DFT results

According to LDA, the (11$\bar{2}$0) surface of rhombohedral Al4 Hg1 Ni1 in #166 (slab thickness = 4.1 Å) (remark: doubtful: it includes the strain energy of another functional's geometry) has a surface formation energy of 1.47 J m-2.
According to GGA-PBE, the (110) surface of tetragonal Ag1 Cu1 Zn2 in #123 (slab thickness = 8.5 Å) has a surface formation energy of 0.96 J m-2.
According to GGA-PBEsol, PdAuPb8 in C222 (remark: doubtful: the average over energy may be far from the value at the Fermi level itself, and can even change the other way) has a near-Fermi-level density of states (DOS, window half-width ≈ 0.4 eV) of 0.507 states/eV per atom.
At the GGA-PBEsol level, monoclinic Al1 Ga1 N7 Sc4 Y1 in #8 shows an E$_{f}$ of -1.59 eV per atom.
According to r²SCAN, a sheet of CdGeSe3 in R3m (2 layers) has a near-Fermi-level density of states (DOS, window half-width ≈ 0.2 eV) of 0.525 states/eV per atom.
At the PBE+D3(BJ) level, monoclinic Hf1 Se8 Sn3 in #10 shows an E$_{f}$ of -0.58 eV per atom.
According to GGA-PBE, an isolated sheet of molybdenum ditelluride has a near-Fermi-level density of states (DOS, window half-width ≈ 0.4 eV) of 0.291 states/eV per atom.
According to GGA-PBEsol, the (11-20) surface of Ti2VCN2 in P3m1 (7.4 Å film) has an average distance from each atom to its closest neighbor of 1.969 angstrom, a geometric slab thickness excluding atomic radii of 5.991 angstrom and a shortest nearest-neighbor distance of 1.885 angstrom.
According to SevenNet-0+D3(BJ) (machine-learned potential), an isolated sheet of trigonal Cd2 In2 O5 in #164 (1-layer) has a cleaving energy of 0.39 J m-2.
At the GGA-PBE level, the (101) surface of LaMn2Si2 in I4/mmm (7.5 Å film) shows a surface formation energy of 1.59 J m-2.
At the HSE06@PBE level, a sheet of rhombohedral Bi2Se3 in R-3m (2 layers) shows a calculated energy gap of 0.85 eV. In experiments on Bi2Se3 (tetradymite-type layered, R-3m), the optical gap is 0.52 eV (few layers, film, 6 layers, optical absorption).
At the LAK level, the (11$\bar{2}$0) surface of trigonal ordered AlAs$_{0.5}$P$_{0.5}$ in #156 (slab thickness = 7.9 Å) shows an EA of 3.62 eV.
At the GGA-PBE level, a neutral Y-on-La antisite in LaYAl2O6 in R32 (40-atom cell, from the pure elements) (remark: doubtful: it includes the strain energy of another functional's geometry) shows a formation energy of -0.39 eV.
According to r²SCAN, the (110) surface of rutile zinc fluoride in #136 (slab thickness = 6.8 Å) has a VBM depth below vacuum of 8.70 eV.
According to r²SCAN, the (100) surface of orthorhombic Ge2 Pt1 Zr1 in #31 (slab thickness = 8.1 Å) has a near-Fermi-level density of states (DOS, window half-width ≈ 0.2 eV) of 0.459 states/eV per atom.
According to MACE-MPA-0 (machine-learned potential), orthorhombic O6 Si2 Sn1 in #21 (remark: doubtful: the cell and its end members may not have kept one structure) has a mixing enthalpy with respect to P6422 SiO$_{2}$ and P6422 SnO$_{2}$ of 6.709 meV per atom.
According to rev-vdW-DF2, an isolated sheet of orthorhombic titanium oxybromide in #59 (2 ML) has a near-Fermi-level density of states (DOS, window half-width ≈ 0.2 eV) of 0.520 states/eV per atom.
According to LDA, a neutral H interstitial in graphite (C) in P63/mmc (48-atom cell) (remark: doubtful) has a total spin moment m$_{s}$ of the cell of 0.491 Bohr magnetons and a maximum atom-resolved spin moment of 0.043 Bohr magnetons.
According to GGA-PBEsol, Zr substituting for Ca in rhombohedral B3 C3 Ca1 in #160 (substituted fraction x = 1/4) (remark: doubtful) has a near-Fermi-level density of states (DOS, window half-width ≈ 0.4 eV) of 0.247 states/eV per atom.
At the r²SCAN level, an isolated sheet of Pt2 Se4 Te2 Ti1 (remark: doubtful) shows a VBM depth below vacuum of 4.86 eV.
According to HSE, the (100) surface of GeSi3 in C2/m (18.9 Å film, hydrogen-capped) has a calculated energy gap of 1.38 eV.
According to LDA, the (110) surface of tetragonal Ag1 Al2 Co1 in #123 (slab thickness = 4.0 Å) (remark: doubtful) has a near-E$_{F}$ spin polarization of -5.57 %.
According to GGA-PBEsol, the (110) surface of B19 Mg$_{0.5}$Cd$_{0.5}$ (slab thickness = 4.1 Å) (remark: doubtful: it includes the strain energy of another functional's geometry) has a surface formation energy of 0.83 J m-2.
According to GGA-PBEsol, hexagonal Hf4 Tl3 in #191 has a near-Fermi-level density of states (DOS, window half-width ≈ 0.4 eV) of 0.379 states/eV per atom.
At the GGA-PBE level, Hf substituting for Nb (site 2 of 3) in monoclinic ordered NbAs$_{0.25}$P$_{0.75}$ in #5 (x_Hf = 12.5%) shows an a of 4.791 angstrom, a lattice parameter b of 11.61 angstrom, a lattice constant c of 4.792 angstrom, an average bond length at the dopant site (6 nearest neighbors) of 2.621 angstrom and a change in average atomic volume of 1.689 %.
At the revPBE level, γ-Si3N4 in Fd-3m (remark: doubtful: it includes the strain energy of another functional's geometry) shows an E$_{f}$ of -0.78 eV per atom. In experiments on it, the formation enthalpy is -776 kJ/mol (powder, oxide melt drop solution calorimetry).
At the HSE06@PBE level, the (10$\bar{1}$0) surface of wurtzite zinc telluride in #186 (slab thickness = 3.7 Å) shows a calculated energy gap of 3.06 eV. In experiments on ZnTe (P63mc), the band gap is 2.3 eV (nanostructure, micro-photoluminescence of single nanowires at room temperature).
At the GGA-PBEsol level, monoclinic Hf1 O4 Sn1 in #11 shows a mean atomic volume of 11.7 Å³/atom.
At the r²SCAN level, MgCu2-type ZrV$_{2}$ shows a near-Fermi-level density of states (DOS, window half-width ≈ 0.4 eV) of 1.828 states/eV per atom.
At the r²SCAN level, orthorhombic ordered Hf$_{0.8}$Zr$_{0.2}$N in #71 shows a near-Fermi-level density of states (DOS, window half-width ≈ 0.2 eV) of 0.288 states/eV per atom.
At the PW91 level, an isolated sheet of germanium selenide shows a VBM depth below vacuum of 4.65 eV.
At the LDA level, the (100) surface of orthorhombic ordered ZnSe$_{0.5}$Te$_{0.5}$ in #31 (slab thickness = 8.3 Å) shows an EA of 3.78 eV.